DFT results

AlMg4 (I4/m) by DFT-PBEsol -> V/N 21 A^3/atom
AlIn3P3Sb (Cm), on the lattice of Ga3AlP3Sb by DFT-PBEsol (remark: without LO-TO splitting) -> maximum zone-center phonon frequency (no LO-TO splitting) 502 cm⁻¹
Co3Mo (P63/mmc), on the lattice of MoRh3 by DFT (r2SCAN) (remark: doubtful) -> total magnetic moment per atom 1.0 μB per atom
MoRh2Zn (I4/mmm) by DFT (LDA) (remark: doubtful: it includes the strain energy of another functional's geometry) -> enthalpy of formation -0.2 eV atom⁻¹
Al2Ga3P3Sb2 (Imm2) by r2SCAN+D3(BJ) -> computed electronic band gap 0.6 eV
Sn5SSe4 (I4/mmm) by DFT-PBEsol -> elastic stiffness constant C44 16.67 GPa, polycrystalline Poisson's ratio ν (Hill average) 0.275, polycrystalline longitudinal sound velocity 4.007 km/s, transverse elastic wave velocity in the polycrystal 2.234 km/s, θD from the mean sound velocity 250.8 K
FeMnNb4Ta4 (Cmmm), +2.4% uniaxial strain along [010] by MACE-MPA-0 (machine-learned potential) -> ΔE vs. the undeformed cell 6.409 meV per atom, σ (uniaxial, tension positive) 5.277 GPa
Hg4BeS5 (I-4) by DFT-PBEsol -> V/N 22 A^3/atom
hcp Al (P63/mmc), +1.6% uniaxial strain along [0001] by EAM (force field) -> ΔE vs. the undeformed cell 0.695 meV per atom, σ (uniaxial, tension positive) 0.879 GPa
c-BAs by DFT (r2SCAN) -> V/N 14 A^3/atom [lab value: volume = 13.63 Å³/atom (diffraction)]
TiZrHf2S4Se4 (P1) by r2SCAN+rVV10 -> V/N 23 A^3/atom
PtCuMoW (Pmmm) by DFT (r2SCAN) -> enthalpy of formation 0.1 eV atom⁻¹
MoCo2 (Fd-3m) by PBEsol+DMFT -> highest long-lived on-site d-electron moment in the paramagnetic (PM) phase 0.409 μB, largest instantaneous d-shell magnetic moment 1.816 μB, mass enhancement m*/m 1.537
TiLuNO2 (I212121) by r2SCAN+D3(BJ) -> computed electronic band gap 1.7 eV
Ga3Co4Ge (P4/mmm), +1% uniaxial strain along [110] by HSE12s -> total magnetic moment per atom 1.0 μB per atom
NbTa2Si2 (P4/mbm) by hybrid DFT (HSE06) -> lowest optical-branch frequency at the BZ center (negative for an imaginary mode) 65.48 cm⁻¹